Calculated properties

Compound; Symmetry; System; Functional; Result; measured
lead cadmium bromide PbCdBr4; P212121; (101) surface; r2SCAN+rVV10; surface formation energy 0.24 J m-2; -
Ca-Ni-Rh compound CaNi2Rh3; P6/mmm; (21-30) surface, spin-unpolarized; DFT-r2SCAN; work function 3.83 eV; -
rubidium sodium arsenide RbNa2As; Pmmn; -; r2SCAN+rVV10; "shear modulus G 9 GPa; E-modulus 23 GPa"; -
η-Fe5Si3; -; -; DFT-r2SCAN; heat of formation -0.24 eV/atom; formation enthalpy = -244.8 kJ/mol
K2VSbSe2S3; Pm; -; r2SCAN+rVV10; magnetization M 0.00 Bohr magnetons per atom; -
lithium thorium nitride LiTh2N3; Immm; -; DFT-PBEsol; magnetization M 0.00 Bohr magnetons per atom; -
CsRe12Si10Sb2; P4/mmm; -; DFT-r2SCAN; average volume per atom 16.4 Å³ per atom; -
ZrSiBi; I4/mmm; -; r2SCAN+rVV10; average volume per atom 21.4 Å³ per atom; -
lead cadmium iodide PbCdI4; P21/c; -; DFT-HSE06; calculated smallest direct gap 3.49 eV; -
Rh-Pt compound RhPt; R-3m; -; DFT-r2SCAN; "shear modulus G 111 GPa; E-modulus 295 GPa"; -
Ag2Al2TeSe3; C2; -; DFT-HSE06; "calculated smallest direct gap 2.20 eV; calculated band gap including spin-orbit coupling 2.11 eV"; -
calcium scandium oxide CaSc2O4; Pnma; -; DFT-r2SCAN; average volume per atom 11.7 Å³ per atom; volume = 11.80 Å³/atom (diffraction)